scheelite-type calcium molybdenum oxide (space group No. 88) by r²SCAN → compression modulus 84 GPa [expt.: bulk modulus 82 GPa (high-pressure X-ray diffraction)]
CaZr<sub>4</sub>O<sub>4</sub> (calcium zirconium oxide) (space group No. 10) by r²SCAN → compression modulus 120 GPa
CsScTe<sub>3</sub> (cesium scandium telluride) (space group No. 63) by r2SCAN+rVV10 → compression modulus 16 GPa
IrTaO<sub>4</sub> (iridium tantalum oxide) (space group No. 109) by r²SCAN → compression modulus 265 GPa
Cs<sub>2</sub>SnTe<sub>4</sub> (cesium tin telluride) (space group No. 62) by GGA-PBEsol → compression modulus 18 GPa
In<sub>3</sub>TeSe<sub>2</sub> (space group No. 185) by r2SCAN+rVV10 → compression modulus 25 GPa
Ti4Si6SeS (space group Amm2) by r²SCAN → compression modulus 130 GPa
Nb<sub>2</sub>MoO<sub>8</sub> (niobium molybdenum oxide) (space group No. 63) by r2SCAN+rVV10 → compression modulus 150 GPa
Sr<sub>9</sub>Pb<sub>3</sub>Ir<sub>8</sub>O<sub>36</sub> (strontium lead iridium oxide) (space group No. 146) by r²SCAN → compression modulus 33 GPa
Mn<sub>6</sub>VSi<sub>11</sub>O<sub>30</sub> (space group No. 1) by r2SCAN+U → compression modulus 132 GPa
FeB4O7 (space group Fdd2) by r2SCAN+U → compression modulus 233 GPa
Sc<sub>4</sub>SeS<sub>3</sub> (space group No. 65) by r²SCAN → compression modulus 100 GPa
Nb<sub>5</sub>S<sub>4</sub> (niobium sulfide) (space group No. 87) by r²SCAN → compression modulus 143 GPa
silicon(II) chloride (space group No. 62) by r2SCAN+rVV10 → compression modulus 12 GPa
Sc4Hf2C5 (space group C2/m) by r²SCAN → compression modulus 139 GPa
Zn<sub>2</sub>Ga<sub>2</sub>S<sub>5</sub> (zinc gallium sulfide) (space group No. 1) by r²SCAN → compression modulus 50 GPa